GGA-PBE gives the Cu-Hf-Ti-Bi compound CuHfTiBi$_3$ (space group No. 25) a density of states within about 0.2 eV of the Fermi energy of 0.703 states/eV per atom. GGA-PBE predicts that K$_2$SeBr$_6$ (space group No. 225) (+2% [111] uniaxial strain) has an atomic volume of 34 Å^3/atom. Measurements on unstrained K2SeBr6 (Fm-3m) find a volume of 30.91 Å³/atom (diffraction). GGA-PBE predicts that the barium hafnium zirconium oxide Ba$_3$HfZr$_2$O$_9$ (space group No. 65) has an atomic volume of 15 Å^3/atom. GGA-PBE gives the lead germanide PbGe (space group No. 216) a mass density of 6.946 g/cm^3, a mean nearest-neighbour distance of 2.790 Å, a lattice constant a of 6.444 Å and a mean bond length between the Pb site and its 4 nearest neighbours of 2.790 Å. GGA-PBEsol predicts that PtFe3 (space group P4/mmm) (on the lattice of MnFe3) has a mean nearest-neighbour distance of 2.364 Å and a mean bond length between the Pt site and its 8 nearest neighbours of 2.507 Å. HSE gives the scandium bismuth aluminum oxide Sc$_2$BiAlO$_6$ (space group No. 187) a calculated smallest direct gap of 3.216 eV. MACE-MPA-0 (machine-learned potential) gives Se (space group No. 221) an atomic volume of 23 Å^3/atom. Experiment gives Se (P21/c) a volume of 29.25 Å³/atom (150 K, diffraction). PET-MAD-S 1.6 (machine-learned potential) predicts that the yttrium scandium aluminum nitride Y$_2$Sc$_2$Al$_3$N$_7$ (space group No. 166) (remark: without LO-TO splitting) has a top zone-centre optical mode of 723 cm-1. r2SCAN+rVV10 gives trigonal AsBrCd2 (space group P3m1, #156) an atomic volume of 31 Å^3/atom. WC gives the hafnium titanium silicide HfTi$_3$Si$_8$ (space group No. 21) (under biaxial strain of +1% in the (001) plane) a density of states within about 0.4 eV of the Fermi energy of 0.344 states/eV per atom. SCAN gives the Ni-Al compound NiAl (space group No. 12) (ε$_{biax}$ = +2% in the (010) plane, all other strains zero) a density of states within about 0.2 eV of the Fermi energy of 0.512 states/eV per atom. GGA-PBE gives HfTiS4 (space group P-3m1) (+2% biaxial strain in the (0001) plane) a calculated band gap E$_g$ of 0.1 eV.